Computed values

Bi₄Sc₃InO₁₆ (#3) | DFT (r2SCAN) | shear modulus: 66 GPa | Young's modulus: 173 GPa
CsPt8Si8 (P4/m) | DFT (r2SCAN) | shear modulus: 57 GPa | Young's modulus: 150 GPa
Eu₂Hf₇N₁₁ (#12) | DFT (r2SCAN) | bulk modulus: 199 GPa
famatinite-type InGa₃N₄ | DD-r²SCANH with spin-orbit coupling | calculated band gap: 2.44 eV; vs lab value: In0.25Ga0.75N (alloy, wurtzite, P63mc): band gap = 2.71 eV (film, spectroscopic ellipsometry)
NaHgAs₇O₁₈ (#160) | DFT (r2SCAN) | electronic permittivity by r2SCAN: 3.92
NaTe2 (I4/mcm), (101) surface | DFT (r2SCAN) | work function: 4.34 eV
ScCl3 (P63/mmc) | r²SCAN+D4 | magnetic moment: 0.00 μB per atom
Ge₁₁Se₂₀F₄ (#81) | r²SCAN+rVV10 | calculated band gap: 1.93 eV
Sr₄BeSb₂Te₂ (#131) | hybrid DFT (HSE06) | calculated band gap: 1.09 eV
MnSn₃O₈ (#47) | r²SCAN+rVV10 | bulk modulus: 218 GPa
MoAs₂S (#2) | DFT (r2SCAN) | density: 5.65 g/cm³ | energy above competing phases: 20 meV/atom | cohesive energy: 4.03 eV/atom | states at Fermi level: 0.12 per eV per atom
CsScF₄ (#40) | hybrid DFT (HSE06) | calculated least direct gap: 8.93 eV